At the PET-OMAD-S (machine-learned potential) level, WAl5 (P6322, hexagonal) shows a VRH shear modulus G of 99.59 GPa, an aggregate Young's modulus Y (VRH) of 241.8 GPa, an elastic stiffness c11 of 257.3 GPa, an elastic stiffness c12 of 67.34 GPa, an elastic stiffness c13 of 83.34 GPa and an elastic stiffness c33 of 289.0 GPa.

When ScCuO2 (R-3m) at ambient pressure is measured, the volume is 12.75 Å³/atom (diffraction). At the rigid-ion Morse (force field) level, 3R-ScCuO2 (at 5 GPa) shows an atomic volume of 12.3 Å³/atom.